Within WC, m-zirconium dioxide is found to have a theoretical smallest direct gap of 3.667 eV. Measurements on it find a smallest direct gap of 5.3 eV (monoclinic, electron energy loss spectroscopy).

Within PBE, a free-standing 2D crystal of Mo$_2$SeS$_3$ (biaxial strain ε$_∥$ = +0.8%) is found to have a theoretical smallest direct gap of 1.528 eV.

Within LDA, lithium strontium orthosilicate [#152] is found to have a theoretical smallest direct gap of 4.922 eV.

Within PBEsol, sodium thiophosphate [#114] (P = 1.5 GPa) is found to have a theoretical smallest direct gap of 1.975 eV. As measured, Na3PS4 (P-421c) at ambient pressure has a band gap of 4.05 eV (powder, UV-vis diffuse reflectance).